DFT results

We ran LDA on alpha-tin and found that its Poisson's ratio (Hill average) is 0.280, its Vickers hardness (empirical estimate) is 3.512 GPa, its longitudinal speed of sound in a polycrystal is 3.609 km/s, its transverse speed of sound in a polycrystal is 1.994 km/s and its elastic Debye temperature is 204.8 K. In experiments on it, the Debye temperature is 210 K (gray, calorimetric, low-temperature limit). In experiments on Sn (I41/amd), the Knoop hardness is 6.8 kgf/mm² (10 g load, mechanically polished), the longitudinal speed of sound is 3320 m/s (298 K, rolled) and the transverse speed of sound is 1.67 km/s (polycrystal, 295 K). In experiments on Sn (tetragonal, I41/amd), the Poisson's ratio is 0.33 (298 K).
We ran PET-MAD-S 1.6 (machine-learned potential) on alpha-germanium (external pressure of 8 GPa) and found that its shear modulus (Hill average) is 40.56 GPa, its Young's modulus (Hill average) is 107.7 GPa, its elastic constant C11 is 141.5 GPa, its elastic constant C12 is 86.03 GPa and its elastic constant C44 is 52.34 GPa. Experiment gives Ge (Fd-3m) at ambient pressure a Young's modulus of 132 GPa, a C11 of 128.9 GPa (single crystal, 300 K), a C12 of 48.3 GPa (single crystal, 298 K, adiabatic) and a C44 of 67.1 GPa (single crystal, 298 K). Experiment gives Ge (diamond, Fd-3m) at ambient pressure a shear modulus of 56.6 GPa (isotropic polycrystal average).
We ran HSE06 on an ultrathin sheet of InSe (indium monoselenide) and found that its ionization energy is 6.44 eV.
We ran MS2 on ordered Hf0.25Zr0.5Ti0.25N (Cccm) (remark: doubtful: it includes the strain energy of another functional's geometry) and found that its energy relative to the I4/mmm order is -8.866 meV/atom.
We ran PBE on a sheet of NbSnSe4 (on the lattice of NbSnS4) and found that its density of states within about 0.2 eV of the Fermi level is 0.430 states/eV per atom.
We ran PBE+SOC on NbMoSSe3 (P3m1) and found that its density of states within about 0.2 eV of the Fermi level is 0.454 states/eV per atom.
We ran PET-OMAD-S+D3(BJ) (machine-learned potential) on CdZn2Te3 (C2221) (+2.25% biaxial strain in the (100) plane, other dimensions held) and found that its energy relative to the unstrained cell is 9.562 meV/atom and its mean in-plane stress, positive in tension is 2.219 GPa.
We ran PW91 on bcc iron and found that its volume is 11.5 Å³ per atom. Experimentally, it has a volume of 11.73 Å³/atom (diffraction).